Calculated properties

DFT (PBEsol) gives Cs2HgInBr6 (Fm-3m) (at 1.5 GPa) a lattice constant a of 10.97 Å, a density of 5.342 g/cm³, a mean distance to the nearest neighbour of 2.936 Å and a mean distance from the Hg site to its 6 nearest neighbours of 2.796 Å.

DFT (PBEsol) gives tetragonal intermetallic IrAl$_{2}$ (P4/mmm) a lattice constant a of 4.258 Å, a lattice constant c of 2.796 Å, a density of 8.062 g/cm³, a mean distance to the nearest neighbour of 2.547 Å, a shortest distance from Al to its first shell of neighbours of 2.547 Å and a longest distance from Al to its first shell of neighbours of 3.011 Å.

DFT (PBE) predicts that orthorhombic CdZnSeS (Pmm2) has a lattice constant a of 4.075 Å, a lattice constant b of 4.123 Å, a lattice constant c of 5.885 Å, a density of 4.850 g/cm³, a mean distance to the nearest neighbour of 2.463 Å and a shortest distance from Zn to its first shell of neighbours of 2.399 Å.

DFT (PBE) predicts that LiScF4 (R-3m) (at 2.5 GPa) has a lattice constant a of 3.690 Å, a lattice constant c of 16.86 Å, a density of 3.204 g/cm³, a mean distance to the nearest neighbour of 2.104 Å, a shortest distance from Sc to its first shell of neighbours of 1.984 Å and a longest distance from Sc to its first shell of neighbours of 2.195 Å.

PBE+D3(BJ) predicts that a sheet of Mo3SnTe8 has a lattice constant a of 3.503 Å, a lattice constant b of 6.259 Å, a mean distance to the nearest neighbour of 2.778 Å, a height between the outermost atoms of 11.30 Å, a shortest distance from Sn to its first shell of neighbours of 2.872 Å and a longest distance from Sn to its first shell of neighbours of 3.503 Å.

DFT (PBE) predicts that Co3ErSi2 (Imma, no. 74) has a lattice constant a of 6.869 Å, a lattice constant b of 9.001 Å and a lattice constant c of 5.216 Å.

PBE+D3(BJ) predicts that trigonal VSnS$_{2}$Se$_{2}$ (P3m1) has a lattice constant a of 3.533 Å, a lattice constant c of 11.79 Å, a density of 5.103 g/cm³, a mean distance to the nearest neighbour of 2.534 Å, a shortest distance from Sn to its first shell of neighbours of 2.545 Å and a longest distance from Sn to its first shell of neighbours of 2.547 Å.

DFT (PBE) gives orthorhombic cesium lanthanum aluminum germanide (CsLaAl$_{2}$Ge$_{2}$) (Pmm2) (+1.2% (001) biaxial strain) a lattice constant a of 4.406 Å, a lattice constant b of 5.080 Å, a lattice constant c of 7.632 Å, a density of 4.579 g/cm³, a mean distance to the nearest neighbour of 2.830 Å and a shortest distance from Al to its first shell of neighbours of 2.440 Å.

DFT (PBEsol) gives rhombohedral scandium indium aluminum nitride (Sc$_{2}$In$_{2}$AlN$_{5}$) (R3m) (+2.4% (0001) biaxial strain) a lattice constant a of 3.237 Å, a lattice constant c of 38.22 Å, a density of 5.983 g/cm³, a mean distance to the nearest neighbour of 2.240 Å, a shortest distance from In to its first shell of neighbours of 2.304 Å and a longest distance from In to its first shell of neighbours of 2.348 Å.

DFT (PBEsol) predicts that rhombohedral indium silver bromide (InAgBr$_{2}$) (R3m) (at 1 gigapascals) has a lattice constant a of 4.191 Å, a lattice constant c of 26.04 Å, a density of 4.809 g/cm³, a mean distance to the nearest neighbour of 2.720 Å, a shortest distance from Ag to its first shell of neighbours of 2.622 Å and a longest distance from Ag to its first shell of neighbours of 2.623 Å.

PBE+D3(BJ) gives monoclinic Mo$_{4}$S$_{4}$SeTe$_{3}$ (Cm) a lattice constant a of 26.45 Å, a lattice constant b of 3.288 Å, a lattice constant c of 5.679 Å, a density of 6.700 g/cm³, a mean distance to the nearest neighbour of 2.491 Å and a β of the conventional cell of 102.2 °.

DFT (PBE) gives monoclinic palladium platinum germanide (PdPtGe) (Pm) (+1.6% (010) biaxial strain) a lattice constant a of 6.850 Å, a lattice constant b of 3.436 Å, a lattice constant c of 6.888 Å, a density of 13.23 g/cm³, a mean distance to the nearest neighbour of 2.554 Å and a shortest distance from Pt to its first shell of neighbours of 2.500 Å.

DFT (PBEsol) predicts that tetragonal neodymium zinc silicide (NdZn$_{2}$Si$_{2}$) (I4/mmm) (at 4 gigapascals) has a lattice constant a of 4.006 Å, a lattice constant c of 10.33 Å, a density of 6.635 g/cm³, a mean distance to the nearest neighbour of 2.522 Å, a shortest distance from Zn to its first shell of neighbours of 2.457 Å and a longest distance from Zn to its first shell of neighbours of 2.457 Å.

DFT (PBEsol) gives Zn4SSe3 (R3m) a lattice constant a of 3.934 Å, a lattice constant c of 38.57 Å, a density of 5.111 g/cm³ and a mean distance to the nearest neighbour of 2.391 Å.

DFT (PBEsol) gives tetragonal tantalum (P4$_{2}$/mnm) a lattice constant a of 10.13 Å, a lattice constant c of 5.284 Å, a density of 16.63 g/cm³, a mean distance to the nearest neighbour of 2.704 Å and a shortest distance from Ta to another atom of 2.634 Å. Experimentally, Ta (P42/mnm) has a = 10.194, c = 5.313 Å (tetragonal beta-uranium type, X-ray diffraction) and a density of 16.326 g/cm³ (β).

DFT (PBEsol) predicts that monoclinic indium aluminum oxide (InAl$_{3}$O$_{6}$) (Cm) (-1.5% (100) biaxial strain) has a lattice constant a of 12.42 Å, a lattice constant b of 3.001 Å, a lattice constant c of 5.738 Å, a density of 4.633 g/cm³, a mean distance to the nearest neighbour of 1.813 Å and a shortest distance from Al to its first shell of neighbours of 1.744 Å.

PBE+U gives Gd4Os7Ge6 (Im-3m) a lattice constant a of 8.430 Å.

DFT (PBE) gives polar orthorhombic hafnium oxide (Pca2$_{1}$) a lattice constant a of 5.268 Å, a lattice constant b of 5.048 Å, a lattice constant c of 5.079 Å, a density of 10.35 g/cm³ and a mean distance to the nearest neighbour of 2.068 Å. Experimentally, HfO2 (phase not stated) has a density of 10.2 g/cm³.

DFT (PBE) predicts that monoclinic intermetallic PdAu$_{4}$Cu$_{3}$Sn$_{4}$ (C2/m) (uniaxial strain ε = -1.6% along [010]) has a lattice constant a of 5.911 Å, a lattice constant b of 12.98 Å, a lattice constant c of 5.926 Å, a density of 11.41 g/cm³, a mean distance to the nearest neighbour of 2.715 Å and a shortest distance from Cu to its first shell of neighbours of 2.671 Å.

r2SCAN+rVV10 predicts that tetragonal tin zinc sulfide (SnZnS$_{2}$) (P4mm) (at 2 gigapascals) has a lattice constant a of 4.749 Å, a lattice constant c of 11.65 Å, a density of 4.707 g/cm³ and a mean distance to the nearest neighbour of 2.503 Å.

DFT (PBE) predicts that SrPbTi2O6 (Pmm2) (+1.2% uniaxial strain along [010]) has a lattice constant a of 3.818 Å, a lattice constant b of 7.771 Å, a lattice constant c of 4.649 Å, a density of 5.858 g/cm³, a mean distance to the nearest neighbour of 2.000 Å and a shortest distance from Ti to its first shell of neighbours of 1.759 Å.

DFT (PBE) predicts that monoclinic Cd$_{2}$Sc$_{2}$InGaO$_{8}$ (C2/m) (-2% (010) biaxial strain) has a lattice constant a of 10.77 Å, a lattice constant b of 6.540 Å, a lattice constant c of 6.271 Å, a density of 5.706 g/cm³, a mean distance to the nearest neighbour of 2.093 Å and a shortest distance from O to its first shell of neighbours of 2.037 Å.

DFT (PBEsol) predicts that RbZn4As3 (P4/mmm) (-0.8% uniaxial strain along [110]) has a lattice constant a of 4.123 Å, a lattice constant c of 10.23 Å, a density of 5.463 g/cm³, a mean distance to the nearest neighbour of 2.639 Å, a shortest distance from Zn to its first shell of neighbours of 2.485 Å and a longest distance from Zn to its first shell of neighbours of 3.230 Å. When unstrained RbZn4As3 (P4/mmm) is measured, a = 4.171, c = 10.355 Å (200 K, diffraction).

DFT (r2SCAN) gives orthorhombic NbMoGe$_{2}$Si$_{2}$ (F222) (uniaxial strain ε = -2.25% along [100]) a lattice constant a of 4.679 Å, a lattice constant b of 8.695 Å, a lattice constant c of 8.707 Å, a density of 7.318 g/cm³, a mean distance to the nearest neighbour of 2.553 Å and a shortest distance from Si to its first shell of neighbours of 2.527 Å.